Simulation summary

* PrNdTe2 (space group P63mc, no. 186): r2SCAN+rVV10 (remark: 4f levels left out) computed band gap E_g 0.00 eV
* NaLaSn6 (space group Fm-3m, no. 225): DFT-r2SCAN net magnetization 0.00 Bohr magnetons per atom
* WBO4(122) slab (space group Amm2, no. 38): DFT-r2SCAN (remark: may be polar) surface energy γ 0.70 J m-2
* TiW2Re (space group F-43m, no. 216): r2SCAN, for the best-conducting or the mean polarisation (remark: above a zero of ε1 at 1.92 eV that is too damped to count) first plasmon energy E_p (best-conducting or mean polarisation) 15.87 eV
* SnGeO4 (space group Cmmm): DFT-HSE06 computed minimum direct band gap 2.97 eV, computed energy gap including spin-orbit interaction 2.97 eV
* Cu2HfTe3 (space group Cc): DFT-HSE06 V/N 29.2 Å³ per atom [measured: Cu2HfTe3 (C2/m): volume 24.42 Å³/atom (diffraction)]
* anatase TiO2 (space group I41/amd, no. 141): DFT-r2SCAN V/N 11.4 Å³ per atom [measured: volume 11.36 Å³/atom (diffraction)]
* Bi2Ti4O11 (space group C2/c, no. 15): r2SCAN+U ρ 6.21 g/cc, ΔE vs. competing phases -4 meV per atom [measured: density 6.1 g/cm³ (single crystal, pycnometric)]
* Ba3As (space group C2/m, no. 12): r2SCAN+rVV10 bulk modulus K 13 GPa
* Mg2AsI6Br (space group C2/m): an independent-particle absorption spectrum (r2SCAN, shifted to HSE06's gap) computed energy of the absorption threshold above the fundamental gap 0.01 eV, optical anisotropy Δn (589 nm) 0.225, refractive index n (λ = 589 nm) 2.37
* Li3Mg2ZnAs3 (space group I-4m2): DFT-r2SCAN V/N 18.7 Å³ per atom
* pyrite-type MnTe2 (space group Pa-3, no. 205): r2SCAN+rVV10 bulk modulus K 44 GPa [measured: bulk modulus 32.4 GPa (pyrite)]
* Cu3VSe4 (space group P-43m): DFT-r2SCAN formation energy per atom -0.58 eV per atom
* K4TeO5 (space group I4, no. 79): DFT-r2SCAN net magnetization 0.00 Bohr magnetons per atom
* KGaV2O7 (space group P21/c, no. 14): r2SCAN+U ρ 3.52 g/cc, ΔE vs. competing phases 1 meV per atom
* MgCdSb4 (space group C2221, no. 20): DFT-HSE06 computed band gap E_g 0.39 eV
* SrLaC4 (space group C2/m, no. 12): DFT-r2SCAN lowest principal plasma energy 2.65 eV, principal plasma energy ratio ħω_p,mid/ħω_p,max 0.84, solar absorptance of a flat surface 51 %, visible light transmission (VLT) at 200 nm film thickness 34 %, localized surface plasmon resonance quality factor −ε_1/ε_2 at 555 nm 0.00, reflectance at 555 nm 4 %
* Ru3Rh3H4 (space group R-3m, no. 166): DFT-r2SCAN (remark: the magnetic order is undecided) net magnetization 0.00 Bohr magnetons per atom
* HgSe2 (space group Pa-3, no. 205): r2SCAN+rVV10 ρ 7.82 g/cc, ΔE vs. competing phases 99 meV per atom, cohesive energy of the solid 2.12 eV per atom
* SmNbO4 (space group C2/c), (010) surface: DFT-r2SCAN (remark: 4f levels left out) E_vac − E_VBM 7.52 eV
* ZnInSbTe(100) slab (space group Pca21, no. 29): DFT-r2SCAN surface energy γ 0.34 J m-2
* Ni2Be2P (space group I4mm, no. 107): DFT-r2SCAN net magnetization 0.00 Bohr magnetons per atom
* Rb2BaSnTe4 (space group P21212): r2SCAN+rVV10 formation energy per atom -1.16 eV per atom
* Co4Zn9(100) slab (space group I-43m, no. 217): DFT-r2SCAN work function Φ 4.57 eV
* BiThTe (space group P4/nmm, no. 129), spin-orbit: if heavy: the Boltzmann equation for a metal (on r2SCAN's electron-phonon coupling, with PBEsol's spin-orbit correction) phonon-limited electrical resistivity at 300 K (r2SCAN, including any spin-orbit correction) 30.15 micro-ohm cm, minimum over directions of the phonon-limited resistivity ρ at 300 K (r2SCAN, with SOC correction if any) 20.69 micro-ohm cm, ρ_max/ρ_min over directions (r2SCAN, SOC-corrected where applicable) 17.11, electron λ_mfp (300 K, r2SCAN, any SOC correction applied) 7.5 nm, electron Drude lifetime τ_D at T = 300 K from r2SCAN, with spin–orbit correction if any 11.4 fs, electrical resistivity of a square nanowire 8 nm wide at 300 K (r2SCAN, with any SOC correction) 40.1 micro-ohm cm
* Cs2SnF6 (space group P-3m1, no. 164): G0W0 with spin-orbit coupling computed band gap E_g 10.36 eV
* Zr4Nb4Ni (space group Cmcm, no. 63): linear response in PBEsol (remark: relaxed again into space group Fmmm) λ 1.17
* BaZn2Sb2 (space group Pnma): DFT-HSE06 computed band gap E_g 0.27 eV
* MnSe (space group P63/mmc, no. 194): DFT-HSE06 computed band gap E_g 2.76 eV [measured: MnSe (NaCl type, Fm-3m): band gap 2.5 eV]
* LiCuCl4 (space group P21/c, no. 14): r2SCAN+U+rVV10 bulk modulus K 21 GPa
* Na6Cd9TiSn2O18 (space group C2, no. 5): DFT-r2SCAN ρ 6.36 g/cc, ΔE vs. competing phases 22 meV per atom, cohesive energy of the solid 3.87 eV per atom
* IrP2 (space group Fdd2, no. 43): DFT-r2SCAN V/N 15.3 Å³ per atom